Calculated properties

GGA-PBEsol gives calcium magnesium tungstate [R3] a static dielectric constant of 24. Experiment gives Ca2MgWO6 (P21/c) a static permittivity of 18.37 (polycrystal, microwave dielectric measurement).